DFT-HSE06 run on B6P2AsSb3 in P3m1, neutral P-on-As antisite, 48-atom cell finished: computed widest gap near the Fermi level = 0.994 eV, computed gap between filled and empty levels = 0.994 eV
DFT-HSE06 run on MgO₈Cl₂ in P2₁/c, neutral vacancy on the oxygen sublattice (site 4 of 4), relative to the pure elements, supercell of 44 atoms finished: defect formation energy = 0.8 eV
MACE-MPA-0 (machine-learned potential) run on GaAlP₂ in Pmm2, neutral phosphorus antisite on the aluminum site (site 1 of 2), relative to the pure elements, supercell of 48 atoms finished: defect formation energy = 2.8 eV
TM run on Hf₂GeSb in R3m, bismuth at the antimony position, 1 of 13 replaced (remark: doubtful: it includes the strain energy of another functional's geometry) finished: substitution energy = 0.8 eV
ωB97X run on gallium(III) antimonide, arsenic at the gallium position, 1 of 16 replaced finished: computed widest gap near the Fermi level = 3.585 eV, computed gap between filled and empty levels = 3.585 eV; vs measured: undoped GaSb (zincblende, F-43m): band gap = 0.7 eV (300 K)
optPBE-vdW run on Co₂Pd in P6̄2m, neutral cobalt antisite on the palladium site, calculated in a cell of 36 atoms finished: density of states within about 0.4 eV of the Fermi level = 1.011 states/eV per atom, spin polarisation near the Fermi level = -72.17 %, net spin moment of the cell = 47.78 μB, largest spin moment on one atom = 1.816 μB
MS1 run on BaAu₂In in R3̄m, neutral indium interstitial, calculated in a cell of 32 atoms finished: density of states within about 0.4 eV of the Fermi level = 0.524 states/eV per atom
DFT (LDA) run on NaIrS₂ in P3̄m1 (remark: doubtful: it includes the strain energy of another functional's geometry) finished: energy of formation = -0.8 eV/atom
r2SCAN+rVV10 run on ZrNi4Ag in F-43m, neutral Ag vacancy, 24-atom cell, from the pure elements finished: defect formation energy = 1.8 eV
DFT-PBEsol run on rock salt gallium monotelluride, germanium at the gallium position, 1 of 27 replaced (remark: doubtful) finished: density of states within about 0.4 eV of the Fermi level = 0.454 states/eV per atom
BEEF-vdW run on (100)-oriented K₂NaNbO₄ surface in I4̄, film thickness 8.6 Å finished: electron affinity = 1.9 eV
PBEsol+D3(BJ) run on (010)-oriented MgCd₃SSe₃ surface in Cm, film thickness 6.4 Å finished: computed smallest direct gap = 2.021 eV